Calculated properties

Zr2Co3Ga (space group P63/mmc)
functional: DFT-r2SCAN
K_0: 144 GPa

Cd3Se2S (space group Cmc21)
functional: r²SCAN+rVV10
average volume per atom: 27.2 Å³/atom

SrAu2Se2 (space group I41/amd), (100) surface
functional: DFT-r2SCAN
γ_surf: 0.39 J/m2

Sc16Cu32Ga15As (space group Im-3m)
functional: DFT-PBEsol
shear modulus: 40 GPa
E: 107 GPa

Sc2GeTe4 (space group C2/m)
functional: DFT-r2SCAN
formation energy per atom: -1.00 eV atom⁻¹

AgPTe (space group Pnma)
functional: DFT-r2SCAN
K_0: 49 GPa

Zr3SnO8 (space group P1), (1-11) surface
functional: DFT-r2SCAN
γ_surf: 1.39 J/m2

KP3O8 (space group Pnma)
functional: DFT-r2SCAN
formation energy per atom: -2.25 eV atom⁻¹

HgCd3Te4 (space group I-42m)
functional: r²SCAN+rVV10
average volume per atom: 34.7 Å³/atom

La4Ni2Ru (space group I-42d), (001) surface, no spin
functional: DFT-r2SCAN
E_vac − E_F: 2.45 eV

rutile hafnium oxide
functional: DFT-HSE06
computed min. direct gap: 5.63 eV
computed band gap with SOC: 5.63 eV
observed: HfO2 (amorphous): band gap 5.7 eV (electron energy loss spectroscopy); HfO2 (monoclinic, P21/c): smallest direct gap 5.61 eV (powder, 300 K, diffuse reflectance)

LaMoO4 (space group C2/c)
functional: r²SCAN+U
average volume per atom: 13.8 Å³/atom